Calculated properties

- rutile-type IrO2: PBEsol cell volume per atom 10 Å^3/atom [experiment: volume 10.68 Å³/atom (diffraction)]
- PbTe in P63/mmc: PBE cell volume per atom 36 Å^3/atom [experiment: PbTe (Fm-3m): volume 33.36 Å³/atom (120 K, diffraction)]
- Hf2VRh in I41/amd: PBEsol cell volume per atom 17 Å^3/atom
- PtNi3GeSi3 in Pm, +1% uniaxial strain along [100]: r²SCAN cell volume per atom 13 Å^3/atom
- Pb3Sb (lead antimonide) in Pmmm, No. 47: PBEsol cell volume per atom 29 Å^3/atom
- B2AsN in P-4m2, No. 115: PBE cell volume per atom 10 Å^3/atom
- InTlSSe in P4/mmm, No. 123, +1.2% biaxial strain in the (100) plane: PW91 cell volume per atom 26 Å^3/atom
- Ni4GeSn in P-6m2, No. 187: PET-OMAD-S (machine-learned potential) cell volume per atom 12 Å^3/atom
- Al2PAs in P3m1, No. 156, -0.75% biaxial strain in the (0001) plane: MACE-MPA-0+D3(BJ) (machine-learned potential) cell volume per atom 21 Å^3/atom
- KNaFeF4 (potassium sodium iron fluoride) in I4mm, No. 107, at 6 GPa: PET-OMat-S (machine-learned potential) cell volume per atom 14 Å^3/atom
- rock-salt YSe in Fm-3m, No. 225, at 0.5 GPa: PBE cell volume per atom 24 Å^3/atom [experiment: YSe (Fm-3m) at ambient pressure: volume 23.76 Å³/atom (diffraction)]
- Ba2CaNb3O9 (barium calcium niobium oxide) in Cmmm, No. 65, +2% uniaxial strain along [100]: PET-OMAD-S (machine-learned potential) cell volume per atom 13 Å^3/atom
- NbNaSeS in P-6m2, No. 187, -1.5% uniaxial strain along [0001]: LDA cell volume per atom 18 Å^3/atom
- BaCuSnO4 in I4mm: PBEsol cell volume per atom 14 Å^3/atom
- W3GeSi5 in Cm, No. 8, +3% uniaxial strain along [010]: LDA cell volume per atom 14 Å^3/atom
- Ag2ZnGeH8 in P3m1: PET-MAD-S 1.6 (machine-learned potential) cell volume per atom 14 Å^3/atom